First-principles data

## AgCl<sub>6</sub>Cs<sub>2</sub>Lu (Fm-3m, #225), neutral vacant Cs site (Vac<sub>Cs</sub>), 40-atom host supercell
PBEsol results
calculated maximum gap around the Fermi energy: 3.549 eV
calculated occupied-unoccupied gap: 0.000 eV

## Ba<sub>3</sub>Lu<sub>4</sub>O<sub>9</sub> (R3, #146)
MACE-MPA-0 (machine-learned potential) results
mean atomic volume: 16 A^3/atom
observed: volume = 16.24 Å³/atom (diffraction)

## Al<sub>2</sub>GeLa<sub>8</sub> (C2/m, #12)
PET-OMAD-S (machine-learned potential) results
mean atomic volume: 29 A^3/atom

## fct CoPt, Ca substituting for Pt (Ca<sub>Pt</sub>), 1 out of 16
PET-OMat-S (machine-learned potential) results
substitution energy E<sub>sub</sub>: 1.1 eV

## Co<sub>3</sub>Fe<sub>4</sub> (1 0 1) (I4/mmm, #139), 8.3 Å thick
PBEsol results
calculated E<sub>g</sub>: 0.0 eV

## Al<sub>2</sub>CuSe<sub>4</sub> (1 0 1) (I-42m, #121), 19.1 Å thick
r²SCAN results
specific surface energy: 0.6 J/m^2

## BSe (R3m), sheet, 4 layers
HISS results
EA: 2.7 eV

## AuSe<sub>3</sub>SrY (Cmcm, #63), Bi substituting for Se (Bi<sub>Se</sub>) (6-fold site), 1 out of 18
r²SCAN results
a-axis length: 4.167 Å
unit-cell edge length b: 14.03 Å
c-axis length: 10.72 Å
mean distance between the dopant and its 6 nearest neighbours: 3.046 Å
relative variation of the volume per atom: 2.262 %

## Ti4MoWP4 (P4/m)
r²SCAN results
calculated E<sub>g</sub>: 0.0 eV

## Bi<sub>2</sub>O<sub>7</sub>Pt<sub>2</sub> (Fd-3m, #227)
HSE06 results
calculated maximum gap around the Fermi energy: 2.113 eV
calculated occupied-unoccupied gap: 2.113 eV

## CaCo<sub>4</sub>P<sub>2</sub> (P4<sub>2</sub>/mnm, #136), neutral vacant Co site (Vac<sub>Co</sub>), 28-atom host supercell
SOGGA results
average DOS within approximately ±0.4 eV of the Fermi level: 0.983 states/eV per atom

## CaCo<sub>2</sub>In<sub>9</sub> (P6/mmm, #191), Rh substituting for Co (Rh<sub>Co</sub>), 1 out of 6
vdW-DF3-opt2 results
average DOS within approximately ±0.4 eV of the Fermi level: 0.386 states/eV per atom

## RuRhZnSn (F-43m), Ag substituting for Zn, 1 in 8
r²SCAN results
substitution energy E<sub>sub</sub>: 1.4 eV

## Al<sub>2</sub>AsGaSb<sub>2</sub> (0 1 0) (Cm, #8), 6.4 Å thick
HSEsol results
EA: 4.8 eV

## AlAu<sub>2</sub>Fe<sub>7</sub>Zr<sub>2</sub> (Cmm2, #35), small pair separation
HISS results
remark: doubtful: the cells may be in different spin or electronic states, so their differences needn't come from the stated change
average DOS within approximately ±0.4 eV of the Fermi level: 0.317 states/eV per atom
DOS spin polarization near E<sub>F</sub>: -11.33 %
total spin magnetic moment of the cell: 36.73 μB
maximum local spin moment: 3.201 μB

## Au<sub>2</sub>CuSr (10-10) (R-3m, #166), 5.1 Å thick
r2SCAN+SOC results
WF: 3.2 eV